Computed values

ordered Mg$_{0.5}$Zn$_{0.5}$O (R$\bar{3}$m), -1.5% (0001) biaxial strain / GGA-PBE / energy relative to the unstrained cell: 5.346 meV/atom / mean in-plane stress, positive in tension: -5.345 GPa
WRe2 (Fmmm) / PET-OMat-S (machine-learned potential) (remark: without LO-TO splitting) / highest zone-center phonon: 186 cm⁻¹
CoNi4Si10 (R-3m) / SCAN / density of states within about 0.4 eV of the Fermi level: 0.205 states/eV per atom
AgBiCl$_4$ (C2/m) / PBE+D4 / electron effective mass: 0.76 electron masses
InAlPAs (Pmm2) / GLLB-SC / theoretical band gap: 2.08 eV
Si$_2$VMo$_2$N$_5$ (R3m) / PET-OMAD-S (machine-learned potential) / volume: 8.7 Å³ per atom
NbTi$_3$O$_8$ (C2/m), +2.4% axial strain in the [100] direction / GGA-PBE (remark: doubtful) / density of states within about 0.4 eV of the Fermi level: 0.357 states/eV per atom / spin polarisation near the Fermi level: 18.57 %
InVO$_3$ (R3c), -3.6% [0001] uniaxial strain, lateral dimensions fixed / LAK / density of states within about 0.2 eV of the Fermi level: 0.131 states/eV per atom / spin polarisation near the Fermi level: 99.14 % / largest spin moment on one atom: 1.822 μB
sodium metatantalate (NaTaO$_3$) (R3c) / HSE / theoretical band gap: 4.23 eV; vs experimental value: NaTaO3 (perovskite): band gap 4.0 eV (approximate value)
Ga$_4$N$_2$PAs (Pm), +1.6% (010) biaxial strain / GGA-PBEsol / lattice constant a: 6.024 Å / lattice constant b: 3.483 Å / lattice constant c: 6.244 Å / density: 5.232 g/cm³ / mean distance to the nearest neighbour: 2.083 Å / shortest distance from P to its first shell of neighbours: 2.261 Å
AlGaO$_3$ (R$\bar{3}$), -3% (0001) biaxial strain / GGA-PBEsol / strain normal to the (0001) plane: 1.960 %
RuNbO4 (Cmmm), +2% biaxial strain in the (001) plane, other dimensions held / GGA-PBEsol / magnetic moment: 0.12 μB per atom
RuFeAl$_2$ (P4/mmm), at 6 gigapascals / GGA-PBE / lattice constant a: 2.924 Å / lattice constant c: 5.828 Å / density: 7.026 g/cm³ / mean distance to the nearest neighbour: 2.516 Å / shortest distance from Fe to its first shell of neighbours: 2.501 Å / longest distance from Fe to its first shell of neighbours: 2.501 Å
VNbO$_4$ (I4$_1$md), ↑↓↑↓ spin stacking of (001) planes / GGA-PBEsol / lattice constant a: 6.625 Å / lattice constant c: 5.912 Å / density: 5.321 g/cm³ / mean distance to the nearest neighbour: 1.932 Å
ordered Sn$_{0.75}$Ge$_{0.25}$Se (Pm) / r2SCAN+rVV10 / volume: 26.3 Å³ per atom
MnCoPt$_2$O$_6$ (Cmmm) / r²SCAN / largest spin moment on one atom: 4.490 μB
Tm$_4$CrGa$_6$Sn$_6$ (Im$\bar{3}$m) / GGA-PBE / lattice constant a: 9.047 Å
ordered Ge$_{0.25}$Si$_{0.75}$O$_2$ (Fmm2), at 12 gigapascals / HSE06@PBE / theoretical smallest direct gap: 6.859 eV
rhombohedral neodymium oxide fluoride, -1.5% (0001) biaxial strain / GGA-PBEsol / volume: 14.1 Å³ per atom; vs experimental value: unstrained NdOF (R-3m): volume 14.74 Å³/atom (diffraction)
cadmium monosulfide (CdS) (P$\bar{6}$m2) / optB88-vdW (remark: doubtful) / density of states within about 0.4 eV of the Fermi level: 0.201 states/eV per atom
vanadium monoboride (VB) (Fm$\bar{3}$m), -2.25% axial strain in the [110] direction / DFT-LDA / density of states at the Fermi level: 0.264 states/eV per atom / mean Fermi velocity: 4.391 10⁵ m/s / energy relative to the unstrained cell: 5.291 meV/atom / uniaxial stress, positive in tension: -7.840 GPa
manganese(II) selenate (MnSeO$_4$) (Cmcm), spin-paired calculation / GGA-PBE / volume: 12.2 Å³ per atom; vs experimental value: MnSeO4 (Pnma): volume 13.39 Å³/atom (diffraction)
Zn$_3$SeTe$_2$ (Imm2) / HSE / theoretical smallest direct gap: 2.124 eV
In$_3$GaP$_2$As$_2$ (Cm) / SCAN / theoretical band gap: 0.18 eV
Fe$_2$PCl, two-dimensional crystal, ε = +1% along the shortest lattice translation, zero transverse strain / GGA-PBE / density of states within about 0.2 eV of the Fermi level: 0.570 states/eV per atom / spin polarisation near the Fermi level: -6.92 % / largest spin moment on one atom: 2.582 μB / energy relative to the unstrained cell: 0.385 meV/atom / uniaxial stress, positive in tension: 0.396 N/m
Cd4Mn2Se3Te3 (Pm), -1.2% biaxial strain in the (001) plane / RPBE / theoretical band gap: 0.20 eV
Sn$_5$MgO$_6$ (P4mm), under biaxial strain of +1.6% in the (001) plane, other dimensions fixed / PBE0@PBE / theoretical band gap: 1.87 eV
EuPtAlGa$_2$ (Imm2) / r²SCAN / density of states at the Fermi level: 0.521 states/eV per atom / spin polarisation near the Fermi level: 31.35 % / largest spin moment on one atom: 6.721 μB
Na2CuP (Cmcm), +1.2% uniaxial strain along [100] / GGA-PBEsol / electron effective mass: 0.24 electron masses
InYAl$_2$N$_4$ (P$\bar{4}$2m) / PET-OMat-S (machine-learned potential) / lowest optical phonon at the zone centre (negative if imaginary): 129.5 cm⁻¹
Ga$_5$AlP$_4$As$_2$ (P3m1), +1.6% [11$\bar{2}$0] uniaxial strain, lateral dimensions fixed / GGA-PBE (remark: doubtful) / electron effective mass: 0.23 electron masses
Lu2InGaO6 (P-6m2) / GGA-PBE / formation energy: -2.67 eV per atom